Calculated properties

Within r2SCAN+U, FeBa3O5 (Pnma, No. 62) is found to have a ΔEf of -2.50 eV per atom. Within r2SCAN meta-GGA, PrP3O9 (C222_1, No. 20) is found to have a ΔEf of -2.71 eV per atom. Al3Ir (P6_3/mmc, No. 194) was studied in r2SCAN meta-GGA, where its ΔEf equals -0.74 eV per atom. Within r2SCAN meta-GGA, AgCs2F4 (Cmce, No. 64) is found to have a ΔEf of -2.32 eV per atom. Ba2SeS (R-3m, No. 166) was studied in r2SCAN+rVV10, where its ΔEf equals -2.42 eV per atom. MoSrF6 (R-3, No. 148) was studied in r2SCAN+U, where its ΔEf equals -3.31 eV per atom. PdGd2BaO5 (P4/mbm, No. 127) was studied in r2SCAN meta-GGA, where its ΔEf equals -2.90 eV per atom. When TiHfO4 (orthorhombic alpha-PbO2 type, disordered, Pbcn) is measured, the formation enthalpy is -2034 kJ/mol (powder, 298 K, oxide-melt solution calorimetry with tabulated oxide enthalpies). Within r2SCAN meta-GGA, TiHfO4 (I4_1md, No. 109) is found to have a ΔEf of -3.51 eV per atom.